4H-carborundum (space group P63mc), starting from the P63mc structure by SevenNet-l3i5+D3(BJ) (machine-learned potential) → volume 10 Å³/atom; vs experimental value: SiC (R3m): volume 10.33 Å³/atom (diffraction)
BiSbSeTe2 (space group R3m), -0.75% biaxial strain in the (0001) plane by PBE+D3(BJ) → volume 30 Å³/atom